| crystal | space group | system | theory | result | expt. |
|---|---|---|---|---|---|
| monoclinic wolframite ScNbO4 | - | - | HSE | calculated minimum direct band gap 5.17 eV | band gap = 4.8 eV (monoclinic wolframite-type, powder, UV-vis diffuse reflectance) |
| orthorhombic CsAgTe | #51 | no spin | r2SCAN+rVV10 | density 5.14 g/cm^3; cohesive energy (E_coh) 2.87 eV atom⁻¹ | - |
| monoclinic HfAs2O7 | #4 | - | r²SCAN | calculated E_gap 4.8 eV | - |
| orthorhombic K2Mg2AsP | #51 | - | HSE | calculated E_gap 2.2 eV | - |
| tetragonal Ta2VO6 | #141 | (101) face | r²SCAN | surface energy per unit area 1.1 J/m^2 | - |
| V3Tc2 | I4/mmm | (112) surface | r²SCAN | work function Φ 4.2 eV | - |
| orthorhombic GeB4O7 | #31 | - | HSE | magnetic moment per atom 0.0 μ_B/atom | - |
| rhombohedral Ca4Ga2As2Te3 | #166 | - | HSE | calculated E_gap 0.4 eV | - |
| Lu5MgHf2N8 | C2/m | (001) surface | the study of adsorption in HSE06 (starting from r2SCAN's structures) | hybrid-DFT (HSE06) adsorption energy for *O -0.20 eV | - |
| triclinic SrLa3Cr2Ru2O12 | #1 | - | r2SCANh | calculated E_gap 0.8 eV | - |
| monoclinic Cu3Ge2Nb2O12 | #12 | - | r2SCAN+U | G-modulus 122 GPa; elastic modulus (E) 310 GPa | - |
| rhombohedral Na3(CO3)F | #167 | - | r2SCAN+rVV10 | atomic volume 11 Å3/atom | - |
| tetragonal Zn8Ge3SiO16 | #115 | - | r²SCAN | magnetic moment per atom 0.0 μ_B/atom | - |
| tetragonal PdCu3 | #139 | - | r²SCAN | B_0 169 GPa | - |
| monoclinic Li2Ta5Os3Ir3Al2Sn3 | #5 | - | r²SCAN | magnetic moment per atom 0.0 μ_B/atom | - |
| tetragonal Sr4As2S | #122 | - | G0W0 from r2SCAN (with r2SCAN's spin-orbit coupling added) | calculated min. direct gap (G0W0, incl. SOC) 2.58 eV; calculated ΔE_g (direct minus fundamental, SOC-corrected G0W0) 0.00 eV | - |
| CoPd2Pt2 | P2/m | (11-2) surface | r²SCAN | work function Φ 5.2 eV | - |
| cubic MgPdIn | #216 | - | GGA-PBEsol | density 6.55 g/cm^3; formation energy ΔE_cp relative to the most competing phases 70 meV/atom; D(E_F) 0.46 per eV per atom | - |
| tetragonal MnFeSn4 | #83 | - | r²SCAN | B_0 64 GPa | - |
| InGaF4 | P21/c | - | DD-r2SCANH with spin-orbit coupling | calculated E_gap 4.0 eV | - |
| tetragonal Ca5LaCu16Al7 | #123 | - | r²SCAN | density 5.38 g/cm^3; formation energy ΔE_cp relative to the most competing phases 38 meV/atom; cohesive energy (E_coh) 3.76 eV atom⁻¹; D(E_F) 0.42 per eV per atom | - |
| GeSe2 | Fdd2 | (001) surface | r2SCAN+rVV10 | surface energy per unit area 0.3 J/m^2 | - |
| CaAgSF | R-3m | - | r2SCAN+rVV10 | atomic volume 18 Å3/atom | - |
| orthorhombic Na2CaGeO4 | #31 | - | HSE | calculated E_gap 5.0 eV | - |